Task: estimate the r2SCAN meta-GGA result for Pr2CdTiO6 (Fm-3m, No. 225) (at the lattice parameters of Pr2CoTiO6).
Answer: DOS at E_F 1.931 states/eV per atom, DOS spin polarization near E_F 96.38 % and largest atomic spin magnetic moment 2.035 Bohr magnetons

Task: estimate the DFT (PBE) result for LuGa3 (Pm-3m, No. 221) (+3% strain applied along the [111] axis).
Answer: frequency of the lowest Γ-point optical mode (negative values denote imaginary frequencies) 84.45 cm-1

Q: What does DFT (PBEsol) give for AuNaTe4 (P2/c, No. 13)?
A: The computed minimum direct energy gap is 0.842 eV.

Q: What does PET-OMAD-S (machine-learned potential) give for KNaSbNbO6 (F-43m, No. 216)?
A: The atomic volume is 12 Å³/atom.

Task: estimate the PBE+D3(BJ) result for Li6Se2ClI (P4/mmm, No. 123) (remark: doubtful).
Answer: electron band mass 0.37 m_e

Q: What does r2SCAN meta-GGA give for a 2D form of PbPS3?
A: The ionization potential is 6.3 eV.

Task: estimate the DFT (PBEsol) result for Cs2NaYCl6 (Fm-3m, No. 225).
Answer: ε_s 10

Task: estimate the SevenNet-l3i5 (machine-learned potential) result for Sr2RuSnO6 (P4/mmm, No. 123).
Answer: frequency of the lowest Γ-point optical mode (negative values denote imaginary frequencies) 32.81 cm-1

Task: estimate the DFT (PBEsol) result for CoCu (P-6m2, No. 187).
Answer: atomic volume 11 Å³/atom

Task: estimate the r2SCAN meta-GGA result for rutile (TiO2) (-0.8% strain applied along the [001] axis).
Answer: atomic volume 10 Å³/atom
Experiment gives unstrained TiO2 (P42/mnm) a volume of 10.41 Å³/atom (diffraction).

Task: estimate the rVV10 result for Cu3Au-type PtCu3 (remark: doubtful).
Answer: ⟨v_F⟩ 5.846 10⁵ m/s

Q: What does DFT (PBE) give for SnGe (P6_3mc, No. 186) (remark: without LO-TO splitting)?
A: The top zone-centre optical mode is 223 cm-1.

Q: What does PW91 give for Cd3Hg2Zn2Te7 (R3m, No. 160) (+2.25% biaxial strain parallel to (0001))?
A: The E(ε) − E(0) is 7.490 meV atom⁻¹ and the average of the two in-plane principal stresses (tension taken as positive) is 1.538 GPa.

Q: What does SevenNet-l3i5 (machine-learned potential) give for BiTaO4 (Cmmm) (remark: without LO-TO splitting)?
A: The top zone-centre optical mode is 741 cm-1.

Q: What does DFT (PBEsol) give for YSc2In3N6 (P3m1, No. 156) (+2% biaxial strain parallel to (0001))?
A: The computed electronic band gap is 1.3 eV.

Task: estimate the DFT-LDA result for CdHg4S5 (I-4m2, No. 119) (+3% strain applied along the [110] axis).
Answer: E(ε) − E(0) 1.782 meV atom⁻¹ and longitudinal stress in uniaxial tension (+) or compression (−) 0.818 GPa